DFT results

tetragonal magnesium acetylide [P4$_2$/mnm, tetragonal] was studied in DFT-LDA, where its formation energy equals 0.52 eV per atom. When it is measured, the formation enthalpy is 21 kcal/mol (298 K).

trigonal CaSn$_2$ [P-3m1, trigonal] (under uniaxial strain of +4.5% in the [11-20] direction, other dimensions fixed) was studied in r2SCAN meta-GGA (remark: doubtful), where its energy relative to the unstrained cell equals 13.19 meV/atom.

hexagonal WTaTiC$_3$ [P-6, hexagonal] was studied in AM05, where its formation energy equals -0.15 eV per atom.

Within HSE06 hybrid DFT, stannite-type ZnAg₂GeS₄ is found to have an electron effective mass of 0.20 electron masses.

Within DFT (PBEsol), cubic HfRu$_4$Pt [F-43m, cubic] is found to have a lowest optical phonon at the zone centre (negative if imaginary) of -78.44 cm⁻¹.

Within r²SCAN+D3(BJ), monoclinic MgV$_2$I$_6$ [C2/m, monoclinic] (remark: doubtful) is found to have a hole mass (harmonic mean over directions) of 3.706 m_e.

Within rVV10, RhAlBr6 [C2] is found to have a lowest optical phonon at the zone centre (negative if imaginary) of 70.08 cm⁻¹.

Within DFT (PBEsol), alpha-vanadium pentoxide [Pmmn, orthorhombic] (remark: doubtful: two programs disagree under PBEsol) is found to have a calculated band gap of 1.82 eV. In the lab, V2O5 (Pmmn) shows a band gap of 2.3 eV.

Within DFT (PBEsol), tetragonal KLiMgSe$_2$ [I-4m2, tetragonal] is found to have a static dielectric constant of 11.1.

Within PET-MAD-S 1.6 (machine-learned potential), Ca2MgCrO6 [I4/m] (remark: without LO-TO splitting) is found to have a highest zone-center phonon of 780 cm⁻¹.

SC16 gallium arsenide (uniaxially strained by +3% along [001]) was studied in BEEF-vdW, where its lowest optical phonon at the zone centre (negative if imaginary) equals 62.95 cm⁻¹.

SnGe5P6 [Cm] was studied in rVV10, where its density of states within about 0.4 eV of the Fermi level equals 0.096 states/eV per atom, its shear modulus (Hill average) equals 25.07 GPa, its Young's modulus (Hill average) equals 62.31 GPa and its Poisson's ratio (Hill average) equals 0.243.

Within MACE-MPA-0 (machine-learned potential), orthorhombic SbTaO$_4$ [Pnc2, orthorhombic] is found to have a volume of 14.0 Å³ per atom. As measured, SbTaO4 (Pnna) has a volume of 13.37 Å³/atom (diffraction).

tetragonal LaPt$_2$Mg$_2$ [P4/mmm, tetragonal] was studied in MS2, where its formation energy equals -0.77 eV per atom.

CsRb2TlCl4 [I4/mmm] was studied in r2SCAN meta-GGA, where its hole mass (harmonic mean over directions) equals 0.759 m_e and its highest zone-centre vibration of the computed cell equals 148.5 cm⁻¹.

Within DFT-LDA, TaSn [P213] is found to have a volume of 19.1 Å³ per atom.

Within r²SCAN50, CdHfO3 [R-3] (+2.4% biaxial strain in the (10-10) plane, other dimensions held) is found to have a calculated band gap of 7.56 eV.

Within HSE06 hybrid DFT, HfGe [Pnma] is found to have a density of states within about 0.2 eV of the Fermi level of 0.163 states/eV per atom.

tetragonal HfZr$_2$SnO$_8$ [P-42m, tetragonal] was studied in DFT (PBEsol), where its elastic constant C33 equals 359.4 GPa, its elastic constant C44 equals 35.40 GPa, its Poisson's ratio (Hill average) equals 0.387, its longitudinal speed of sound in a polycrystal equals 6.303 km/s, its transverse speed of sound in a polycrystal equals 2.709 km/s and its elastic Debye temperature equals 409.0 K.

Within LDA (VWN), cubic Al$_4$N$_3$P [P-43m, cubic] (12 GPa) is found to have a calculated band gap of 0.00 eV.

trigonal Ba$_3$OS$_2$ [P-3m1, trigonal] (under uniaxial strain of +2.4% in the [1-100] direction, other dimensions fixed) was studied in DFT (PBEsol), where its lowest optical phonon at the zone centre (negative if imaginary) equals -28.55 cm⁻¹.

Within r2SCAN meta-GGA, orthorhombic PbSiC [Imm2, orthorhombic] (remark: doubtful: the k-mesh, or the interpolation on it, may be too coarse) is found to have a lattice constant a of 3.424 Å and a lattice constant c of 16.95 Å.

Within r2SCAN meta-GGA, orthorhombic Rb$_4$HCl$_3$ [Cmmm, orthorhombic] (remark: without LO-TO splitting) is found to have a highest zone-center phonon of 480 cm⁻¹.

orthorhombic TiNb$_2$B$_4$ [Immm, orthorhombic] was studied in DFT (PBEsol), where its lowest optical phonon at the zone centre (negative if imaginary) equals 203.3 cm⁻¹, its electron-phonon coupling constant λ equals 0.185 and its electrons' mean free path at 300 K equals 21.16 nm.

Cd2Zn2Se3Te [Pm] was studied in Stillinger-Weber (force field), where its volume equals 26.6 Å³ per atom.

Within r2SCAN meta-GGA, rhombohedral AgCu$_5$ [R32, rhombohedral] is found to have a resistivity from phonons at 300 K (in the basal plane) of 2.885 μΩ cm, a resistivity from phonons at 300 K (along c) of 3.140 μΩ cm, an electron-phonon coupling constant λ of 0.194 and an electrons' mean free path at 300 K of 27.82 nm.

Within r2SCAN meta-GGA, trigonal B$_2$Al$_4$P$_5$As [P3m1, trigonal] ((0001)-plane biaxial strain: -0.75%) (remark: without LO-TO splitting) is found to have a highest zone-center phonon of 713 cm⁻¹.

monoclinic SbInSe$_3$ [P2$_1$/m, monoclinic] was studied in PET-OMAD-S (machine-learned potential) (remark: without LO-TO splitting), where its highest zone-center phonon equals 196 cm⁻¹.

Within PET-OMAD-S (machine-learned potential), L12 TaRh3 [Pm-3m] (-1.2% uniaxial strain along [001]) is found to have a lowest optical phonon at the zone centre (negative if imaginary) of 133.8 cm⁻¹.

Within r2SCAN meta-GGA, tetragonal ScGe$_2$NbO$_8$ [I-4m2, tetragonal] is found to have a hole mass (harmonic mean over directions) of 2.951 m_e.

orthorhombic Ca$_2$Al$_2$Se$_5$ [Ima2, orthorhombic] was studied in MACE-MPA-0 (machine-learned potential), where its lowest optical phonon at the zone centre (negative if imaginary) equals 21.64 cm⁻¹.

Within r²SCAN+D3(BJ), BeAg₂SnTe₃Se [P1] is found to have an energy of mixing from BeAg2SnSe4 and BeAg2SnTe4 in the I-4 structure of 7.112 meV/atom.